LDA run on AlIn4P2Sb3 (R3m), +1.5% equibiaxial strain in (0001) finished: mean atomic volume = 29.6 Å^3/atom
SCAN run on RhMgP2 (R3m) finished: computed E_gap = 0.00 eV
PBEsol run on CsAsF6 (R-3), at the lattice parameters of RbAsF6 finished: computed direct gap Eg,dir = 5.530 eV
PET-MAD-S 1.6 (machine-learned potential) run on WHfCSi (R3m), -1.6% equibiaxial strain in (0001) finished: E(ε) − E(0) = 6.564 meV atom⁻¹, mean in-plane normal stress in the tension-positive convention = -4.622 GPa
PBEsol run on Zn4MgO5 (Imm2), under uniaxial strain of +1.2% in the [010] direction finished: mean atomic volume = 11.9 Å^3/atom
SevenNet-l3i5 (machine-learned potential) run on Sn2CO (R-3m) finished: VRH shear modulus G = 15.07 GPa, VRH Young's modulus = 43.26 GPa, elastic stiffness coefficient c11 = 176.2 GPa, elastic stiffness coefficient c12 = 84.01 GPa, elastic stiffness coefficient c13 = 81.23 GPa, elastic stiffness coefficient c33 = 153.6 GPa
PBEsol run on Al3GaO6 (R3), -0.75% equibiaxial strain in (11-20) finished: lattice constant a = 4.811 Å, unit cell dimension c = 13.02 Å, D_calc = 4.678 g cm⁻³, average nearest-neighbor distance = 1.865 Å, minimum first-shell distance around Al = 1.856 Å, longest Al bond length in the first coordination shell = 1.982 Å
LDA run on B1 ScS finished: bulk elastic modulus = 119 GPa
r2SCAN run on PdSi (Pm-3m) finished: bulk elastic modulus = 166 GPa
HSE03 run on half-Heusler BiPdY, under uniaxial strain of +2% in the [110] direction finished: computed E_gap = 0.00 eV [expt.: unstrained BiPdY (F-43m): band gap 0.1 eV (4.6 K, scanning tunnelling spectroscopy)]
PET-MAD-S 1.6 (machine-learned potential) run on Hg5Se2Te3 (R3m) finished: E_form = -0.22 eV/atom
MACE-MPA-0 (machine-learned potential) run on CoW4P (P4/mcc) finished: E_form = -0.08 eV/atom
GFN1-xTB (tight binding) run on GeSi5N8 (Pm), under biaxial strain of -4.5% in the (001) plane, other dimensions fixed finished: harmonic average of the effective mass of holes over crystal directions = 2.132 m_0, E(ε) − E(0) = 68.00 meV atom⁻¹, mean in-plane normal stress in the tension-positive convention = -22.63 GPa
PBE+D3(BJ) run on PbSnO2 (P4/nmm), +1.6% biaxial strain in the (001) plane (remark: without LO-TO splitting) finished: highest Γ-point phonon frequency = 465 cm-1
PET-OMat-S (machine-learned potential) run on MoGeSi (P21/m), under uniaxial strain of +2% in the [100] direction finished: E(ε) − E(0) = 3.871 meV atom⁻¹, stress along the uniaxial loading direction (positive for tension) = 4.108 GPa
PBEsol run on Ti2SnBa3O9 (P4/mmm) finished: electron effective mass = 0.65 m_0